crystal & space group & system & functional & remark & result & experiment \\
\hline
Sr$_2$CoB$_2$O$_6$ & C2/m & -1.5% (001) biaxial strain & PET-OMat-S (machine-learned potential) & - & mean atomic volume 11.6 Å³ per atom & - \\
CuPtF6 & P-31c & - & SevenNet-0 (machine-learned potential) & - & B$_0$ 36 GPa & - \\
anti-NiAs-type niobium mononitride & - & [0001], [1$\bar{1}$00] shear strain component = +2.25% & optB88-vdW & - & density of electronic states g(E) within roughly 0.2 eV on either side of the Fermi level 0.209 states/eV per atom; mean Fermi speed 4.337 10⁵ m/s; strain energy per atom 3.365 meV/atom; shearing stress (τ) 4.447 GPa & - \\
Sc2O2Se & P-3m1 & - & SevenNet-l3i5 (machine-learned potential) & - & heat of formation -2.92 eV per atom & - \\
ordered Mo$_{0.5}$W$_{0.5}$FeAs$_2$ & Pm & - & PBEsol+DMFT & - & largest persistent d-electron local moment in the paramagnet 1.580 Bohr magnetons; highest instantaneous on-site magnetic moment of the d electrons 2.205 Bohr magnetons; mass enhancement factor 2.773 & - \\
LiLu$_2$NbO$_6$ & P2$_1$/c & -0.8% (010) biaxial strain & HSE06 hybrid DFT & - & a 5.213 Å; unit cell dimension b 5.531 Å; cell parameter along the c axis 9.359 Å; crystal density 7.837 g/cm³; average distance from each atom to its closest neighbor 2.019 Å; shortest Lu nearest-neighbour distance 2.167 Å & - \\
Ba$_2$AgIn$_7$ & P$\bar{4}$m2 & - & PET-OMAD-S (machine-learned potential) & - & mean atomic volume 28.3 Å³ per atom & - \\
Ti2WAl2 & C2/m & +2.4% biaxial strain in the (001) plane & EAM (force field) & doubtful: it relaxed to a cell whose proportions differ from the given one's by over 8% & mean atomic volume 18.2 Å³ per atom & - \\
Ag3TlTiS4 & P-43m & - & HSE06 hybrid DFT & - & mean atomic volume 26.4 Å³ per atom & - \\
CsHgSbCl$_6$ & P312 & - & HSE06 hybrid DFT & - & theoretical E$_g$^dir 3.612 eV & - \\
Sc$_4$RuCu$_2$Zn & R$\bar{3}$m & cell parameters taken from Sc$_4$RuPd$_2$Zn & HSEsol & - & theoretical band gap E$_g$ 0.00 eV & - \\
TiHf$_2$NbO$_8$ & C222 & - & r2SCAN meta-GGA & - & largest on-site spin moment 0.664 Bohr magnetons & - \\
CdGePAs & Pc & - & PET-OMAD-S (machine-learned potential) & - & mean atomic volume 23.5 Å³ per atom & - \\
TiPt$_2$Se$_6$ & C2/m & - & rev-vdW-DF2 & - & mean atomic volume 22.5 Å³ per atom & - \\
Ga$_6$P$_2$AsSb$_3$ & P3m1 & -1% (0001) biaxial strain & r2SCAN meta-GGA & - & mean atomic volume 24.5 Å³ per atom & - \\
CsInBiH & P3m1 & -1% (0001) biaxial strain & HSE06 hybrid DFT & - & R(589 nm) 24.78 %; n(589 nm) 2.898; optical constant k at λ = 589 nm 0.467; n(193 nm) 1.212; optical constant k at λ = 193 nm 1.738 & - \\
ordered Mg$_{0.25}$Cd$_{0.75}$Se$_{0.25}$S$_{0.25}$Te$_{0.5}$ & Cm & - & B3PW91 & - & theoretical E$_g$^dir 1.992 eV & - \\
C$_8$H$_{10}$ & Pbca & -4.5% (100) biaxial strain & rVV10 & doubtful: two programs disagree under rVV10 & mean atomic volume 8.8 Å³ per atom & unstrained C8H10 (Pbca): volume = 9.77 Å³/atom (150 K, diffraction) \\
Rb$_2$CdPbTe$_4$ & I$\bar{4}$2m & - & r2SCAN meta-GGA & - & C13 7.57 GPa; C33 43.03 GPa; C44 6.83 GPa; speed of sound (longitudinal, polycrystalline) 2.294 km/s & - \\
PtCu$_6$Tl & P$\bar{6}$m2 & - & r2SCAN meta-GGA & - & heat of formation 0.04 eV per atom & - \\
Sn$_7$Ge$_5$Si$_2$ & Cm & - & PET-MAD-S 1.6 (machine-learned potential) & - & B$_0$ 51 GPa & - \\
Cr2Ru3Rh3Cd4 & Pmmm & - & MACE-MPA-0 (machine-learned potential) & - & lowest optical-branch frequency at the BZ center (negative for an imaginary mode) -53.88 1/cm & - \\
Sn7SSe5Te & R3m & - & PET-OMat-S (machine-learned potential) & - & heat of formation -0.41 eV per atom & - \\
LaY$_3$Ag$_2$ & P4/mmm & - & HSE06 hybrid DFT & - & theoretical band gap E$_g$ 0.00 eV & - \\
KAlSeS & P-1 & P-1 order with 43% unlike pairs & SCAN & - & theoretical band gap E$_g$ 3.51 eV & - \\
RbAuCl$_4$ (rubidium tetrachloroaurate) & P2$_1$/c & - & DFT (PBEsol) & - & mean bond length between the Rb site and its 9 nearest neighbours 3.415 Å & - \\
Mg2SnSi2O8 & C2/m & on the lattice of Mg2SnGe2O8 & GW (G₀W₀@r2SCAN) & - & theoretical band gap E$_g$ 5.68 eV & - \\
Sr$_9$Cd$_4$Bi$_9$ & Pbam & (010)-plane biaxial strain: +2%, cell clamped out of plane & r2SCAN meta-GGA & - & density of electronic states g(E) within roughly 0.4 eV on either side of the Fermi level 0.294 states/eV per atom; strain energy per atom 6.622 meV/atom; average in-plane normal stress (+ tensile, − compressive) 1.433 GPa & - \\
CoPd & Pmma & +1.5% biaxial strain in the (001) plane & rMS-RPBEl & - & magnetic moment per atom 1.16 μB/atom & unstrained CoPd (Fm-3m): saturation moment per atom = 1.16 μB (extrapolated to 0 K and infinite field, magnetic induction) \\
CaAuSb & P63mc & +2.4% biaxial strain in the (10-10) plane, other dimensions held & DFT (PBEsol) & - & strain energy per atom 10.86 meV/atom; average in-plane normal stress (+ tensile, − compressive) 2.900 GPa & - \\
TiRuCu & I4mm & - & r2SCAN+SOC & - & density of electronic states g(E) within roughly 0.2 eV on either side of the Fermi level 0.852 states/eV per atom & - \\
InFeTa$_2$O$_8$ & Cm & - & PET-OMat-S (machine-learned potential) & - & mean atomic volume 14.0 Å³ per atom & - \\